Simulation summary

PET-OMat-S (machine-learned potential) run on Zr3Ta3In4 (Amm2) (remark: without LO-TO splitting) finished: top optical phonon = 237 cm⁻¹
DFT-PBE run on Cd4SSeTe2 (P3m1), P3m1 order with 10% unlike pairs finished: energy relative to the P3m1 order with 20% unlike pairs = -0.730 meV/atom
PBE+U run on CuFe2F6 (P42/mnm) finished: energy of formation = -2.3 eV per atom
PET-OMAD-S (machine-learned potential) run on Ga3B2P3Sb2 (R3m), at 4 GPa finished: volume = 18 Å³ per atom
DFT-PBEsol run on FePt2Ni5 (P4/mmm), +0.75% biaxial strain in the (001) plane finished: net moment = 0.8 μB per atom
vdW-DF-cx run on magnesium zinc oxide (MgZn5O6) (R3) (remark: doubtful: it includes the strain energy of another functional's geometry) finished: energy of formation = -1.9 eV per atom
DFT-PBE run on tantalum niobium oxide (TaNbO5) (Pmc2_1), -0.75% (001) biaxial strain finished: hole mass (harmonic mean over directions) = 4.449 m_e
PET-OMat-S (machine-learned potential) run on Li2PbZrSe4 (Pmm2) (remark: without LO-TO splitting) finished: top optical phonon = 262 cm⁻¹
DFT-PBEsol run on barium nitride (Ba2N) (R-3m) finished: density = 4.751 g/cm³, mean distance to the nearest neighbour = 2.720 Å, lattice constant a = 3.947 Å, lattice constant c = 22.44 Å, mean distance from the Ba site to its 3 nearest neighbours = 2.720 Å [measured: a = 4.029, c = 22.425 Å (293 K, diffraction)]
DFT-PBEsol run on RuNiAl2 (P4/mmm), +2% biaxial strain in the (110) plane finished: lattice constant a = 2.983 Å, lattice constant c = 5.786 Å, density = 6.895 g/cm³, mean distance to the nearest neighbour = 2.530 Å, shortest distance from Al to its first shell of neighbours = 2.530 Å, longest distance from Al to its first shell of neighbours = 2.983 Å
DFT (LDA) run on Ag2CuSn (P-6m2), at 4 GPa finished: volume = 16 Å³ per atom
DFT-r2SCAN run on SrAg4PSb (R3m) (remark: doubtful: it includes the strain energy of another functional's geometry) finished: energy of formation = -0.3 eV per atom
DFT-PBE run on calcium hafnium molybdenum oxide (CaHfMoO6) (P312) finished: volume = 14 Å³ per atom
DFT-r2SCAN run on intermetallic PtZnSn2 (P-3m1) finished: energy of formation = -0.3 eV per atom
WC run on w-BN (P63mc) finished: mean electron mass = 0.41 electron masses
MACE-MPA-0 (machine-learned potential) run on lead zirconium titanium oxide (Pb2ZrTiO6) (Pmm2) (remark: doubtful: it relaxed to a cell whose proportions differ from the given one's by over 8%) finished: volume = 15 Å³ per atom
PET-MAD-S 1.6 (machine-learned potential) run on PtPdGeSi (Pm), -3% (100) biaxial strain finished: volume = 15 Å³ per atom
DFT-PBE run on intermetallic MnCoPd3Ni3 (P-4m2), +0.5% (001) biaxial strain finished: net moment = 1.1 μB per atom
DFT-r2SCAN run on CsCl-type TiCo finished: density of states within about 0.2 eV of the Fermi level = 0.595 states/eV per atom, mean Fermi velocity = 4.219 10⁵ m/s, spin polarisation near the Fermi level = 64.98 %, largest spin moment on one atom = 1.386 μB
DFT-r2SCAN run on zinc manganese oxide (ZnMn2O4) (I4_1/a) (remark: not the ground state) finished: largest spin moment on one atom = 3.732 μB
DFT-r2SCAN run on PbMg2SSe2 (P-3m1) finished: mean electron mass = 0.36 electron masses
DFT-PBEsol run on mercury manganese telluride (HgMnTe2) (Cm) finished: energy of formation = 0.0 eV per atom
DFT-PBEsol run on MgZnO2 (Pmn21), +1% biaxial strain in the (001) plane finished: mean electron mass = 0.26 electron masses
DFT-PBEsol run on hafnium zirconium oxide (HfZrO4) (R-3m) (remark: doubtful: it includes the strain energy of another functional's geometry) finished: energy of formation = -3.6 eV per atom